Computed values

crystal; space group; system; experiment; method; remark; result
fluorite TiO₂; -; under 7.5 GPa pressure; TiO2 (P42/mnm) at ambient pressure: volume = 10.39 Å³/atom (300 K, diffraction); GGA-PBEsol; -; volume 8.9 Å³/atom
CdTe; -; +2.4% (001) biaxial strain; unstrained CdTe (F-43m): highest zone-centre phonon = 141 cm⁻¹ (Raman scattering); bond-order (force field); without LO-TO splitting; highest zone-center phonon 181 cm-1
hexagonal La₂YAlO₆; P6̄m2; -; -; MACE-MPA-0 (machine-learned potential); -; formation energy -3.44 eV/atom
monoclinic Ni₂AgCu₃; Pm; -1.2% (001) biaxial strain; -; GGA-PBEsol; -; "lattice constant a 4.362 Å; lattice constant b 2.561 Å; lattice constant c 6.328 Å; density 9.773 g/cm³; mean distance to the nearest neighbour 2.486 Å; shortest distance from Cu to its first shell of neighbours 2.456 Å"
cubic Ba₂HfZrO₆; Fm3̄m; -; -; GGA-PBEsol; without LO-TO splitting; highest zone-center phonon 811 cm-1
Ga6PN5; P31m; -; -; GGA-PBEsol; -; static dielectric constant 12.0
tetragonal PbAl₂HfO₆; I4̄2m; -; -; PET-MAD-S 1.6 (machine-learned potential); -; volume 10.3 Å³/atom
tetragonal Ba₂TiO₄; I4/mmm; -; -; MACE-MPA-0 (machine-learned potential); -; "shear modulus (Hill average) 55.27 GPa; Young's modulus (Hill average) 141.5 GPa; elastic constant C11 179.5 GPa; elastic constant C12 68.02 GPa; elastic constant C13 71.07 GPa; elastic constant C33 183.9 GPa"
CsPbBr2Cl; P4/mmm; -0.8% biaxial strain in the (100) plane; -; WC; -; "hole mass (harmonic mean over directions) 0.143 m_e; energy relative to the unstrained cell 1.015 meV/atom; mean in-plane stress, positive in tension -0.533 GPa"
orthorhombic Mg₂ScTa; Pmm2; -; -; PET-OMat-S (machine-learned potential); -; lowest optical phonon at the zone centre (negative if imaginary) 97.84 cm⁻¹
monoclinic NaSb; P2₁/c; -; band gap = 0.82 eV; r²SCAN+D4; -; theoretical band gap 0.67 eV
monoclinic AuB₃P₃; Pm; -; -; GGA-PBE; -; density of states within about 0.2 eV of the Fermi level 0.162 states/eV per atom